First-principles data

* trigonal ordered WSnS2.5Te1.5 [P3m1], +1% biaxial strain in the (0001) plane: r²SCAN+D3(BJ) a 3.406 angstrom, lattice constant c 27.59 angstrom, crystal density 6.877 g/cc, mean nearest-neighbour distance 2.695 angstrom, shortest Te–neighbor distance in the first coordination shell 2.717 angstrom, longest Te bond length in the first coordination shell 3.850 angstrom
* CoNiSi4 [R-3m]: DFT (PBE) ΔEf -0.39 eV/atom
* tetragonal HgAuAgSiS4 [I-4]: DFT (PBE) (remark: doubtful: it includes the strain energy of another functional's geometry) ΔEf -0.22 eV/atom
* C15 Al2Ca: DFT (PBEsol) average volume per atom 20.9 Å3/atom; vs measured: volume 21.49 Å³/atom (diffraction)
* tetragonal Ru2PbBaO6 [P4/mmm]: DFT (PBE) (remark: doubtful) average DOS within approximately ±0.2 eV of the Fermi level 0.498 states/eV per atom, maximum atom-resolved spin moment 1.263 μB
* rhombohedral VTiC2 [R-3m]: DFT (PBEsol) (remark: doubtful: it includes the strain energy of another functional's geometry) ΔEf -0.75 eV/atom
* monoclinic Nb3Ta3AsP5 [Cm], -2.4% uniaxial strain along [001]: DFT (PBEsol) E_strain 7.145 meV atom⁻¹, longitudinal stress in uniaxial tension (+) or compression (−) -5.922 GPa
* monoclinic ordered Ga0.5Al0.5N [Cm]: HSE06@PBE theoretical bandgap energy 4.23 eV
* orthorhombic ordered Sn0.25Ge0.75O2 [Pmmm]: PET-MAD-S 1.6 (machine-learned potential) average volume per atom 10.0 Å3/atom
* Sn3ICl5, freestanding sheet: HSE06@PBE theoretical bandgap energy 3.09 eV
* trigonal In3NAsSb [P3m1], at 0.5 GPa: DFT (PBEsol) (V − V0)/V0 -0.862 %
* trigonal Zn3Cd2MgO6 [P3m1]: DFT (PBE) ΔEf -1.46 eV/atom
* orthorhombic ordered W0.75Mo0.25O3 [Pmm2], -0.8% biaxial strain in the (001) plane: PET-MAD-S 1.6 (machine-learned potential) lowest Γ-point phonon frequency excluding acoustic modes (imaginary reported as negative) -109.9 cm⁻¹
* AlNi [R-3m], +1.5% biaxial strain in the (0001) plane: DFT (PBEsol) lattice strain Δd/d0 of the (0001) planes -0.793 %
* monoclinic NiCuGe2O6 [C2/c]: r2SCAN meta-GGA net magnetization 0.00 μ_B/atom
* Co3NiSi4 [R3], -3% uniaxial strain along [1-100]: DFT (PBEsol) average volume per atom 10.5 Å3/atom
* cubic LaH2 [Fm-3m], on the lattice of LuH2: r2SCAN meta-GGA (remark: doubtful) lowest Γ-point phonon frequency excluding acoustic modes (imaginary reported as negative) 1217 cm⁻¹
* ZrTiSe4 [P-4m2], at 3 GPa: DFT (PBE) average volume per atom 22.6 Å3/atom; vs measured: ZrTiSe4 (P2/m) at ambient pressure: volume 23.13 Å³/atom (diffraction)
* W2Mo2SSe7 [P3m1], -1.5% biaxial strain in the (0001) plane: GLLB-SC theoretical bandgap energy 1.10 eV
* trigonal SiO2 [P3121]: r2SCAN meta-GGA static εr 4.5; vs measured: static permittivity 4.5 (quartz, approximate)
* NaCl-type BiY: DFT (PBE) average volume per atom 31.7 Å3/atom
* trigonal In3Au2Co [P3m1]: DFT (PBEsol) crystal density 11.41 g/cc, mean nearest-neighbour distance 2.741 angstrom, a 3.216 angstrom, lattice constant c 12.96 angstrom, average of the 6 shortest interatomic distances from the Co site 2.610 angstrom
* In2PAs [P3m1]: MS2 theoretical bandgap energy 0.49 eV
* VZrSe2Te2, freestanding sheet: HSE06 hybrid DFT net magnetization 0.27 μ_B/atom